Computed values

Zn3P2O8 (C2/c), temperature: 300 by Boltzmann equation in PET-MAD, on a structure that the potential relaxed and DFT didn't → orientationally averaged κph at T = 300 K from the BTE with MLIP force constants 1.84 W/mK, lattice contribution to the thermal conductivity at 300 K, maximum over all directions (Boltzmann transport, machine-learnt potential) 2.13 W/mK, smallest eigenvalue of κ_lat (ML potential, phonon BTE, T = 300 K) 1.31 W/mK, max/min LTC anisotropy at 300 K (MLIP-BTE) 1.62, orientation-averaged phonon thermal conductivity at 300 K excluding phonon-isotope scattering (BTE with MLIP force constants) 1.85 W/mK, mean relative phonon linewidth at 300 K (BTE, machine-learning potential) 3.59 %
monoclinic AlSb7O19 (No. 5), NM calculation by r2SCAN → mass per unit volume 6.50 g/cm3, energy of cohesion 4.40 eV/atom
(SF3)(BF4) (R3m), element: S, hole: whole by HSE06, with a whole hole → first inflection point of the S K-edge (HSE06) 2476.1 eV, HSE06 first-peak position in S 1s XAS 2476.6 eV, HSE06 absorption cross section at the first S K-edge peak 1.397 Mb, position of the most intense feature in the sulfur K-edge spectrum with the HSE06 hybrid functional 2476.6 eV
tetragonal VO2 (No. 87) by r2SCAN → compression modulus 147 GPa [experiment: VO2 (monoclinic M1, P21/c): bulk modulus = 194 GPa (single crystal, 300 K, single-crystal XRD equation of state)]
tetragonal Ag2AuSb (No. 139) by r2SCAN → average volume per atom 19 A^3/atom
K2HgZn2GeTe6 (C2/c) by r2SCAN+rVV10 → average volume per atom 34 A^3/atom
half-Heusler YNiBi (F-43m) by r2SCAN → mass per unit volume 8.83 g/cm3, ΔE vs. competing phases -3 meV/atom, energy of cohesion 4.44 eV/atom
wurtzite BeTe (P63mc), (11-20) surface by r2SCAN → surface formation energy 0.4 J/m2
monoclinic Sn23O44 (No. 12) by r2SCAN → net spin moment 0.0 μB/atom
Cu3Ge (P63cm) by r2SCAN → net spin moment 0.0 μB/atom
GaSi2AsTe6 (R3) by r2SCAN+rVV10 → compression modulus 29 GPa
NdCuSb2 (P4/nmm), (103) surface by r2SCAN → work function 4.1 eV
tetragonal Hf2Co2SnTe(112) (No. 115), NM calculation by r2SCAN+rVV10 → surface formation energy 2.1 J/m2
monoclinic CsCuZnTiS4 (No. 7) by HSEsol → net spin moment 0.0 μB/atom
A15 Mo3Re by r2SCAN → mass per unit volume 12.66 g/cm3, ΔE vs. competing phases 14 meV/atom, energy of cohesion 6.10 eV/atom, density of states at the Fermi level 0.74 per eV per atom
tetragonal Al2GeAs (No. 115) by r2SCAN → shear modulus 29 GPa, E 77 GPa
CoMnO2 (I-42d) by r2SCAN+U → theoretical minimum direct energy gap 0.79 eV
orthorhombic TaNiB2(201) (No. 62), NM calculation by r2SCAN → work function 4.8 eV
tetragonal TiNb5Sn2 (No. 115) by r2SCAN → maximum on-site magnetic moment 0.37 Bohr magnetons, spontaneous magnetization 0.00 T, absolute spin polarisation at the Fermi level 0.00 %, energy of the lowest non-ferromagnetic order relative to the ferromagnetic state -12.7 meV per magnetic atom
orthorhombic Rb2CdSiTe2Se2 (No. 42) by r2SCANh (remark: without LO-TO splitting) → top zone-centre optical mode 400 cm-1
Sb2TeS2 (Pnma), temperature: 900, bands: hse06, carriers: holes, doping: 19 by phonons at Γ and the response to a field (r2SCAN+rVV10) → effective polar phonon energy 18 meV
Ba4Bi2Te (I-42d), temperature: 900, bands: hse06, carriers: electrons, doping: 19 by AMSET without the carriers' screening of phonons (r2SCAN's bands fitted to HSE06's, with spin-orbit coupling) → AMSET-calculated electron mobility μe at 900 K 2 cm2/V·s, μe (AMSET, 900 K, second-best axis) 2 cm2/V·s, ratio of POP to total scattering rate for electrons in the pristine crystal at T = 900 K 97 %, intrinsic electron–polar-phonon scattering rate at 900 K 469.2 per ps, AMSET carrier mobility at an n-type doping level of 10¹⁹ cm⁻³ and T = 900 K 2 cm2/V·s, electrical conductivity σ calculated with AMSET for 10¹⁹ cm⁻³ electron doping at 900 K 3 S/cm
Sc2B3O (R-3m), spin-orbit: if heavy by phonons alone in r2SCAN, at 300 K → intrinsic (phonon-limited) resistivity ρ at 300 K 26.17 μΩ-cm, electron mean free path λ at 300 K (r2SCAN, with any SOC correction) 9.3 nm
tetragonal HgTaO3 (No. 116) by r2SCAN → average volume per atom 15 A^3/atom
triclinic K4Te3S3(1-10) (No. 1) by r2SCAN+rVV10 → surface formation energy 0.3 J/m2
triclinic Ti5O9 (No. 1) by r2SCAN+U → mass per unit volume 4.24 g/cm3 [experiment: Ti5O9 (triclinic, P-1): density = 4.31 g/cm³ (X-ray density)]
trigonal ZnCo2Se4 (No. 156) by r2SCAN+rVV10 → ΔEf -0.3 eV/atom
NbVB2 (Amm2) by r2SCAN → shear modulus 216 GPa, E 514 GPa
orthorhombic MgSc2S3 (No. 71) by r2SCAN+rVV10 → compression modulus 99 GPa
hexagonal Al4Rh2O9 (No. 193) by HSE06 → theoretical bandgap energy 4.2 eV
monoclinic Sr3MoO6 (No. 14) by r2SCAN → max. principal κL (300 K, BTE, r2SCAN) 1.79 W/mK
Mn4FeGe3 (P-31m) by r2SCAN → theoretical bandgap energy 0.0 eV